DFT results

When CsBr4Cl (P21/m) is calculated with r²SCAN+rVV10, the average volume per atom is 36 Å3/atom. We ran r²SCAN+rVV10 on Cs2SrH4 (#139) and found that its average volume per atom is 26 Å3/atom. When Zr4Nb5Al3 (#38) is calculated with DFT-PBEsol, the average volume per atom is 19 Å3/atom. When LiAuAs2I8 (P2) is calculated with DFT-r2SCAN, the average volume per atom is 38 Å3/atom. When BaCdTiSe4 (#82) is calculated with DFT-r2SCAN, the average volume per atom is 31 Å3/atom. When InZrCl4F (Pmmn) is calculated with r²SCAN+rVV10, the average volume per atom is 25 Å3/atom. When Rb2AgInBr6 (#225) is calculated with r²SCAN+rVV10, the average volume per atom is 32 Å3/atom. We ran r²SCAN+rVV10 on NbSCl (#186) and found that its average volume per atom is 19 Å3/atom. When LuCuSe2 (#62) is calculated with r²SCAN+D4, the average volume per atom is 22 Å3/atom. We ran DFT-r2SCAN on LaCCl (C2/m) and found that its average volume per atom is 24 Å3/atom. We ran DFT-r2SCAN on Ti2NbSi (#82) and found that its average volume per atom is 16 Å3/atom. When K2Sn(BO3)2 (#166) is calculated with DFT-r2SCAN, the average volume per atom is 12 Å3/atom. We ran r²SCAN+D4 on Ta2O3Cl4 (#12) and found that its average volume per atom is 22 Å3/atom. We ran DFT-r2SCAN on Rb2MgSiO4 (#82) and found that its average volume per atom is 16 Å3/atom. When K2(NO3)(N3) (#38) is calculated with DFT-r2SCAN, the average volume per atom is 16 Å3/atom. We ran DFT-HSE06 on Li3MgZn2Sb3 (Imm2) and found that its average volume per atom is 22 Å3/atom. When Nb4Hg (#139) is calculated with optB86b-vdW, the average volume per atom is 18 Å3/atom. We ran DFT-r2SCAN on NaSrPd2H4 (P4/mmm) and found that its average volume per atom is 12 Å3/atom. In experiments on TiO2 (P42/mnm), the volume is 10.39 Å³/atom (300 K, diffraction). When TiO2 (P2/m) is calculated with DFT-r2SCAN, the average volume per atom is 11 Å3/atom. When RhPtSn (Pnma) is calculated with DFT-r2SCAN, the average volume per atom is 16 Å3/atom. We ran DFT-r2SCAN on La2C2I (#15) and found that its average volume per atom is 24 Å3/atom. We ran DFT-r2SCAN on Cs4MgI6 (R-3c) and found that its average volume per atom is 50 Å3/atom. We ran DFT-r2SCAN on Re2Pt (#194) and found that its average volume per atom is 15 Å3/atom. When Th2O3Br2 (#166) is calculated with DFT-r2SCAN, the average volume per atom is 21 Å3/atom. We ran DFT-r2SCAN on Li5Pt3Sb3 (#156) and found that its average volume per atom is 18 Å3/atom. Measurements on KAuTe (P63/mmc) find a volume of 30.36 Å³/atom (diffraction). When KAuTe (#51) is calculated with r²SCAN+rVV10, the average volume per atom is 33 Å3/atom. Measurements on TeO2 (P41212) find a volume of 14.70 Å³/atom (diffraction). We ran r²SCAN+rVV10 on tellurium(IV) oxide (TeO2) (#15) (no spin) and found that its average volume per atom is 15 Å3/atom. In experiments on FeP4 (C2221), the volume is 14.13 Å³/atom (diffraction). We ran DFT-PBE on iron tetraphosphide (FeP4) (#15) and found that its average volume per atom is 15 Å3/atom. We ran r²SCAN+rVV10 on Hg3TaOF5 (#1) and found that its average volume per atom is 19 Å3/atom. Experiment gives NdTiGe (P4/nmm) a volume of 22.06 Å³/atom (diffraction). We ran DFT-r2SCAN on NdTiGe (#129) and found that its average volume per atom is 23 Å3/atom. When potassium trifluoroberyllate (KBeF3) (#62) is calculated with r²SCAN+rVV10, the average volume per atom is 14 Å3/atom. Experiment gives HgBr2 (Cmc21) a volume of 32.73 Å³/atom (diffraction). We ran r²SCAN+D4 on HgBr2 (R-3m) and found that its average volume per atom is 32 Å3/atom.